First-principles data

Calculations on c-boron nitride (+1.5% (001) biaxial strain) with DFT-r2SCAN yield a volume of 6.0 Å³ per atom. Measurements on unstrained BN (F-43m) find a volume of 5.91 Å³/atom (diffraction). With DFT-r2SCAN, we obtain for AgAl (P3m1) a volume of 16.6 Å³ per atom. In experiments on AgAl (R-3m), the volume is 17.18 Å³/atom (diffraction). Calculations on Mo3Ta (P4/mmm) with DFT-PBEsol yield a volume of 15.9 Å³ per atom. Calculations on Bi2O2S (P-3m1) with DFT-r2SCAN yield a volume of 18.5 Å³ per atom. Calculations on gallium monoarsenide (6 GPa) with Tersoff (force field) yield a volume of 21.1 Å³ per atom. Experiment gives GaAs (F-43m) at ambient pressure a volume of 22.59 Å³/atom (diffraction). With DFT-PBEsol, we obtain for Ti2CS (P63/mmc) a volume of 12.1 Å³ per atom. Measurements on Ti2CS (P63/mmc) find a volume of 12.49 Å³/atom (diffraction). With r²SCAN+rVV10, we obtain for SnAuCd (P63/mmc) a volume of 21.7 Å³ per atom. With PET-OMAD-S (machine-learned potential), we obtain for ZnLa (Pm-3m) a volume of 24.9 Å³ per atom. Measurements on ZnLa (Pm-3m) find a volume of 26.37 Å³/atom (diffraction). Calculations on cubic potassium metatantalate with PET-OMAD-S+D3(BJ) (machine-learned potential) yield a volume of 12.5 Å³ per atom. As measured, KTaO3 (Pm-3m) has a volume of 12.69 Å³/atom (298 K, diffraction). With GFN1-xTB (tight binding), we obtain for Al2GaP2As (P3m1) (+3% (0001) biaxial strain) a volume of 22.9 Å³ per atom. Calculations on wurtzite AlN (P63mc) (-2% biaxial strain in the (0001) plane) with DFT-PBEsol yield a volume of 10.2 Å³ per atom. Experimentally, unstrained AlN (P63mc) has a volume of 10.43 Å³/atom (diffraction). Calculations on rock-salt yttrium(III) nitride (Fm-3m) with DFT-PBE yield a volume of 14.8 Å³ per atom. In experiments on it, the volume is 14.50 Å³/atom (diffraction). With DFT-r2SCAN, we obtain for InBNP (P3m1) a volume of 13.9 Å³ per atom. With PET-OMAD-S+D3(BJ) (machine-learned potential), we obtain for GaSc2YN4 (Cmmm) a volume of 11.2 Å³ per atom. With optB88-vdW, we obtain for B2NP (P-4m2) a volume of 8.9 Å³ per atom. Calculations on AuScSi (F-43m) with PET-OMAD-S (machine-learned potential) yield a volume of 19.1 Å³ per atom. In the lab, AuScSi (P-6m2) shows a volume of 17.42 Å³/atom (diffraction). Calculations on Nb2CN (P4/mmm) with DFT-PBEsol yield a volume of 10.8 Å³ per atom. With PET-MAD-S 1.6 (machine-learned potential), we obtain for titanium monoaluminide (P2/m) a volume of 16.2 Å³ per atom. With PET-OMat-S (machine-learned potential), we obtain for tetragonal yttrium dicarbide (I4/mmm) a volume of 14.0 Å³ per atom. Experimentally, it has a volume of 13.95 Å³/atom (diffraction). With DFT (LDA), we obtain for rock-salt caesium fluoride (Fm-3m) a volume of 24.4 Å³ per atom. Experimentally, it has a volume of 27.11 Å³/atom (diffraction). Calculations on greenockite (cadmium monosulfide) with PET-OMAD-S (machine-learned potential) yield a volume of 24.8 Å³ per atom. In the lab, it shows a volume of 25.12 Å³/atom (diffraction). Calculations on wurtzite aluminium antimonide with PET-OMAD-S (machine-learned potential) yield a volume of 29.1 Å³ per atom. As measured, AlSb (F-43m) has a volume of 28.86 Å³/atom (diffraction). Calculations on CuAu3 (Pm-3m) with DFT-PBE yield a volume of 16.8 Å³ per atom. Experimentally, it has a volume of 17.07 Å³/atom (diffraction). Calculations on Ba3CdF8 (Pm-3m) with PET-OMAD-S (machine-learned potential) yield a volume of 17.7 Å³ per atom. Calculations on CsCl-type CdAg with PET-OMAD-S (machine-learned potential) yield a volume of 18.1 Å³ per atom. As measured, it has a volume of 18.46 Å³/atom (diffraction). With DFT-PBEsol, we obtain for zinc-blende ZnO a volume of 11.8 Å³ per atom. Experimentally, ZnO (P63mc) has a volume of 11.90 Å³/atom (293 K, diffraction). Calculations on niobium iron antimonide half-Heusler with DFT (LDA) yield a volume of 16.5 Å³ per atom. Calculations on cubic cadmium difluoride with DFT-PBE yield a volume of 13.8 Å³ per atom. In experiments on it, the volume is 13.03 Å³/atom (diffraction). Calculations on Zn2STe (P-4m2) with MACE-MPA-0 (machine-learned potential) yield a volume of 24.9 Å³ per atom. Calculations on delta-titanium(II) hydride (Fm-3m) with DFT-r2SCAN yield a volume of 7.1 Å³ per atom. Experimentally, TiH2 (Fm-3m) has a volume of 7.42 Å³/atom (diffraction). With DFT-PBEsol, we obtain for CdHg3Te4 (P-43m) a volume of 34.5 Å³ per atom. Calculations on NiAs-type palladium monoantimonide (+1% (0001) biaxial strain) with PBE+rVV10L yield a volume of 21.0 Å³ per atom. In the lab, unstrained PdSb (P63/mmc) shows a volume of 20.10 Å³/atom (diffraction).